With r2SCAN meta-GGA, we obtain for low cristobalite (O2Si) a volume of 14.3 Å^3/atom. Measurements on it find a volume of 14.35 Å³/atom (diffraction).
With DFT (PBEsol), we obtain for Cu3NiTa12 (space group I4/mmm, #139) a heat of formation of 0.07 eV per atom.
Calculations on alpha′-CoFe (uniaxial strain ε = +0.8% along [001]) with HSE12s yield a DOS within ~0.2 eV of E_F of 0.117 states/eV per atom, a spin polarization near E_F of 97.84 % and a maximum atom-resolved spin moment of 3.451 μ_B. In the lab, unstrained CoFe (Pm-3m) shows an ordered moment of 2.9 μB (for Fe, ordered alloy, neutron diffraction and magnetometer).
With HSE06 hybrid DFT, we obtain for MoO9Sr3Y2 (space group P-3m1, #164) a crystallographic density D_x of 5.094 g/cc, a mean nearest-neighbor separation of 2.160 Å, a unit cell dimension a of 5.962 Å, a cell parameter along the c axis of 7.208 Å and an average Sr-site bond length (12 nearest neighbors) of 2.983 Å.
Calculations on Al3Se2 (space group R-3m, #166) with DFT (PBEsol) yield a volume of 19.4 Å^3/atom.
With DFT (PBEsol), we obtain for Ni2O7Sc2 (space group Fd-3m, #227) a calculated electronic band gap of 0.63 eV.
With DFT (PBEsol), we obtain for C4Ga4Si (space group P6_3mc, #186) ((0001)-plane biaxial strain: +1.5%) a hole eff. mass (directional harmonic avg.) of 0.471 m0 and an average of the two in-plane principal stresses (tension taken as positive) of 6.277 GPa.
With r2SCAN meta-GGA, we obtain for CuF6GeRb (space group P312, #149) a heat of formation of -2.46 eV per atom.
With DFT (PBEsol), we obtain for AsBaK (space group F-43m, #216) (remark: doubtful) an ε(0) of 10.5.
Calculations on GaMnPt2 (space group Fm-3m, #225) with DFT (PBEsol) yield a total magnetic moment per atom of 1.04 Bohr magnetons per atom.
With PET-OMat-S (machine-learned potential), we obtain for Ag2Ga2MgY2 (space group P-1, #2) (ordered P-1 structure) a bulk modulus K of 68 GPa.
With PET-OMat-S (machine-learned potential), we obtain for Co4Pt5 (space group I4/mmm) an elastic constant C44 of 117.8 GPa, a ν_VRH of 0.298, an aggregate compressional wave velocity V_P of 4.234 km s⁻¹, a speed of sound (shear waves, polycrystal) of 2.270 km s⁻¹ and an elastic Debye temperature θ_D of 315.2 K.
With r2SCAN-L, we obtain for Ta4V5 (space group I4/mmm, #139) a calculated electronic band gap of 0.00 eV.
Calculations on GeNi3Pd2Si3 (space group Amm2, #38) (strained +3.6% in shear between [010] and [100]) with WC yield a DOS within ~0.2 eV of E_F of 0.342 states/eV per atom.
Calculations on Al3AsInP3 (space group P3m1, #156) with r2SCAN meta-GGA yield an elastic constant C33 of 169.8 GPa, an elastic constant C44 of 35.79 GPa, a ν_VRH of 0.270, a H_V (empirical estimate) of 6.635 GPa, an aggregate compressional wave velocity V_P of 6.418 km s⁻¹ and a speed of sound (shear waves, polycrystal) of 3.604 km s⁻¹.
With WC, we obtain for Mg2SiTe4 (space group I-42m, #121) (remark: without LO-TO splitting) an ω_max(Γ) of 370 1/cm.
Calculations on AlAuCuInTe4 (space group I-4, #82) with DFT-LDA yield a volume of 28.5 Å^3/atom.
With DFT (PBEsol), we obtain for Al2Au2CoMnTi2 (space group P-4m2, #115) (remark: doubtful) a crystallographic density D_x of 9.659 g/cc, a mean nearest-neighbor separation of 2.672 Å, a unit cell dimension a of 3.963 Å, a cell parameter along the c axis of 7.197 Å and an average Au-site bond length (8 nearest neighbors) of 2.677 Å.
Calculations on C2Ge7Sn (space group I-4m2, #119) (uniaxial strain ε = +0.75% along [100]) with DFT (PBEsol) yield a volume of 19.0 Å^3/atom.
With DFT (PBEsol), we obtain for tetragonal Bi2O9PbTa2 a min. optical phonon freq. at Γ (imag. as negative) of -72.93 1/cm, a strong-absorption onset (α = 10 μm⁻¹) of 3.468 eV, a reflectivity at 589 nm of 22.84 %, a refractive index at a wavelength of 589 nm of 2.831, an extinction coefficient k at 589 nm of 0.000 and a refractive index at a wavelength of 193 nm of 1.921.
Calculations on BiGaIn3P3 (space group Cm, #8) with DFT (PBEsol) yield a volume of 26.6 Å^3/atom.
With DFT (PBEsol), we obtain for Ge6PbSi (space group I-4, #82) (-2.25% (110) biaxial strain, out-of-plane dimension fixed) a DOS within ~0.2 eV of E_F of 0.027 states/eV per atom, a strain energy of 12.71 meV/atom and an average of the two in-plane principal stresses (tension taken as positive) of -3.859 GPa.
Calculations on SnU (space group P4/mmm, #123) with DFT (PBEsol) yield an elastic constant C12 of 25.24 GPa, an elastic constant C13 of 84.37 GPa, an elastic constant C33 of 168.0 GPa, an elastic constant C44 of 54.87 GPa, a maximum atom-resolved spin moment of 1.848 μ_B and a ν_VRH of 0.319.
With r2SCAN meta-GGA, we obtain for Cd3S2Te (space group Cm) a volume of 28.5 Å^3/atom.